Simulation summary

## PdPt3 in Pm-3m, cubic
GGA-PBE results
remark: doubtful: it includes the strain energy of another functional's geometry
alloy formation energy referenced to the Fm-3m phases of palladium and platinum: -21.80 meV per atom

## zinc-blende BN, +2% equibiaxial strain in (001)
GW (G₀W₀@PBE) results
calculated minimum direct band gap: 10.56 eV
observed: BN (hexagonal (layered), P63/mmc): smallest direct gap 6.42 eV (film, 300 K, photocurrent excitation spectroscopy)

## alpha-quartz SiO2 in P3121, trigonal, +3.6% axial strain along [0001] at fixed cross-section
GGA-PBEsol results
average nearest-neighbor distance ⟨dNN⟩: 1.622 Å
min. Si–1NN distance: 1.622 Å
maximum distance from Si to its first-shell neighbors: 1.625 Å

## Li2CN2 in I4/mmm, tetragonal, +3% equibiaxial strain in (001)
GGA-PBEsol results
me*: 0.80 m0

## ordered K1.75Li0.25S in P-43m, cubic
GGA-PBEsol results
mh* (harmonic average over directions): 3.082 m0
highest Γ-point phonon frequency of the simulation cell: 205.7 cm-1

## YGa2 in P6/mmm, hexagonal
GGA-PBEsol results
mean atomic volume: 20.2 A^3/atom
observed: volume 21.10 Å³/atom (diffraction)

## wurtzite AlN in P63mc, hexagonal, -2% equibiaxial strain in (0001)
DFT-LDA results
calculated VBM–CBM gap: 4.95 eV
observed: unstrained AlN (adamantine, P63mc): band gap 6.2 eV (300 K)

## zinc-blende ZnO, +1.2% equibiaxial strain in (001)
Tersoff (force field) results
remark: without LO-TO splitting
highest phonon wavenumber at q = 0 (without LO–TO splitting): 693 cm-1
observed: unstrained ZnO (P63mc): highest zone-centre phonon 551.7 cm⁻¹ (single crystal, 10 K, inelastic neutron scattering)

## LiCu2Si in Fm-3m, cubic
PET-OMAD-S (machine-learned potential) results
longitudinal sound velocity vl (polycrystalline): 5.457 km s⁻¹
speed of sound (shear waves, polycrystal): 2.915 km s⁻¹
Debye temperature from elastic constants: 430.0 K

## 2H-SiC, uniaxial strain ∥ [0001]: -1.2%
GGA-PBEsol results
remark: without LO-TO splitting
highest phonon wavenumber at q = 0 (without LO–TO splitting): 844 cm-1
observed: unstrained SiC (3-layer polytype, F-43m): highest zone-centre phonon 795 cm⁻¹ (Raman)

## ordered BaSe0.25S0.75 in Pm-3m, cubic
GGA-PBEsol results
compression modulus: 45 GPa

## GaScAl2N4 in R-3m
GGA-PBE results
calculated minimum direct band gap: 2.182 eV

## perovskite KMgH3, uniaxial strain ∥ [111]: -0.75%
GGA-PBE results
calculated minimum direct band gap: 4.714 eV

## B2 ScAl in Pm-3m
GGA-PBEsol results
ρ(300 K): 15.8 micro-ohm cm

## NaNCO in R3m, at 7.5 GPa
PW91 results
mean atomic volume: 12.1 A^3/atom
observed: NaNCO (R3m) at ambient pressure: volume 13.93 Å³/atom (diffraction)

## HfTi2NbN4 in P-6m2, hexagonal
vdW-DF-cx results
DOS near EF (about ±0.2 eV): 0.426 states/eV per atom

## Ir3Sn2S2 in R-3m, rhombohedral
PW91 results
mean atomic volume: 18.8 A^3/atom

## CaMoO4 in I41/a, tetragonal, at the lattice parameters of SrMoO4
GGA-PBEsol results
me*: 2.28 m0

## Hf2CB in R-3m, rhombohedral, at the lattice parameters of Hf2CN
GGA-PBE results
DOS near EF (about ±0.2 eV): 0.389 states/eV per atom
mean carrier speed at the Fermi energy: 6.100 10⁵ m/s

## rock-salt TaC, 8 GPa
r²SCAN results
ρ(300 K): 17.4 micro-ohm cm
observed: TaC (cubic face-centered, Fm-3m) at ambient pressure: resistivity 24 μΩ cm

## ordered Mg0.5Zn0.5O in P-6m2, hexagonal, -3% equibiaxial strain in (0001)
PBEsol+U results
mean atomic volume: 10.2 A^3/atom

## L12 Ni3Ge in Pm-3m, cubic
GGA-PBE results
remark: doubtful
DOS near EF (about ±0.2 eV): 0.497 states/eV per atom

## NbSiAs in P4/nmm, tetragonal
r²SCAN results
mean atomic volume: 16.2 A^3/atom
observed: volume 16.04 Å³/atom (diffraction)

## theta-TaN in P-6m2, hexagonal, 12 GPa
r²SCAN results
mean atomic volume: 10.4 A^3/atom
observed: TaN (P-6m2) at ambient pressure: volume 10.78 Å³/atom (diffraction)

## cubic LiI
PBE+D3 results
mean atomic volume: 26.5 A^3/atom
observed: volume 27.00 Å³/atom (diffraction)

## ordered Ge0.25Si0.75 in P3m1, trigonal, -1.6% equibiaxial strain in (0001)
GGA-PBEsol results
remark: doubtful
c-axis lattice thermal conductivity at 300 K: 40.17 W/(m·K)
observed: Ge0.25Si0.75 (alloy, amorphous): thermal conductivity 0.76 W/(m K) (298 K, sputtered film, out-of-plane)

## GaAl2As3 in P3m1, trigonal
GGA-PBE results
mean atomic volume: 23.7 A^3/atom

## Hf2ZrC3 in P-3m1
DFT-LDA results
DOS near EF (about ±0.2 eV): 0.145 states/eV per atom

## SrIr2 in Fd-3m, +3% biaxial strain in the (001) plane, other dimensions held
GGA-PBEsol results
average nearest-neighbor distance ⟨dNN⟩: 2.889 Å
min. Ir–1NN distance: 2.742 Å
maximum distance from Ir to its first-shell neighbors: 2.782 Å

## In3P2As in I-4m2, tetragonal
HSE06@PBE results
calculated VBM–CBM gap: 0.93 eV

## cubic InP in F-43m, cubic
GW (G₀W₀@PBE) results
calculated VBM–CBM gap: 1.20 eV
observed: band gap 1.35 eV (sphalerite, at Γ)

## RbN3 in P4/mmm
r²SCAN results
mh* (harmonic average over directions): 2.181 m0